First-principles data

Compound & Symmetry & Case & experimental value & Theory & Remark & Result \\
\hline
Sc3Al & - & (111) film, about 10 Å thick, with Mg for the outermost Sc & - & LDA & - & density of states within about 0.2 eV of the Fermi level 1.024 states/eV per atom \\
LiSc2Ga2 & P4/mbm & (100) surface, 6.9 Å film & - & MS2 & - & work function 3.5 eV \\
Ta$_4$SeS & - & phosphorus-for-sulfur substitution in a sheet, 1 in 4 & - & PBE & - & lattice constant a 3.361 Å; height between the outermost atoms 7.135 Å; mean distance from the doped site to its 5 nearest neighbours 2.594 Å; change in area per atom -0.028 % \\
Ga$_3$AlP$_4$ & Amm2 & neutral phosphorus-site vacancy (next to 1 Al and 3 Ga), 32-atom cell, from the pure elements & - & PET-OMat-S (machine-learned potential) & - & formation energy 3.3 eV \\
B1 cerium monosulfide(110) surface & - & 22.1 Å film & CeS (phase not stated): work function = 3.66 eV (1500 K, thermionic emission) & r²SCAN & - & work function 2.4 eV \\
YPbPS & P4/mmm & - & - & PBE & - & density of states within about 0.2 eV of the Fermi level 0.067 states/eV per atom \\
chalcopyrite copper indium selenide & I$\bar{4}$2d & neutral indium-on-copper antisite, 32-atom cell, from the pure elements & - & LDA & doubtful: it includes the strain energy of another functional's geometry & formation energy 0.5 eV \\
PtPdSi$_2$ & Pmn2$_1$ & - & - & PBEsol & - & formation energy -0.7 eV per atom \\
GaAl$_4$As$_2$P$_3$ & P1 & - & - & PBEsol & - & mean distance from P to its 4 nearest neighbours 2.372 Å \\
N-phase sodium metaniobate & - & - & NaNbO3 (perovskite, Pbcm): band gap = 3.3 eV & PBE & - & calculated widest gap near the Fermi level 2.973 eV; calculated gap between filled and empty levels 2.973 eV \\
WSn2 & P6222 & - & - & r²SCAN & - & volume 19 Å³ per atom \\
fcc calcium metal & Fm$\bar{3}$m & - & volume = 43.34 Å³/atom (diffraction) & PBEsol & - & volume 41 Å³ per atom \\
Nb$_2$CS$_2$ & - & phosphorus-for-sulfur substitution in a sheet, 7.14% P & - & LDA & doubtful & work function 5.8 eV \\
CdZn2S3 & I-4m2 & (100) surface, 5.9 Å film & - & HSE06@PBE & - & calculated smallest direct gap 2.989 eV \\
SiGe & Iba2 & (100) surface, 6.8 Å film, hydrogen-capped & - & revPBE & doubtful: it includes the strain energy of another functional's geometry & surface energy relative to the bulk and H2 molecules 0.207 J/m² \\
CoNi3Si8 & Pmmm & - & - & PBEsol & - & lattice constant a 3.793 Å; lattice constant b 5.340 Å; lattice constant c 7.583 Å \\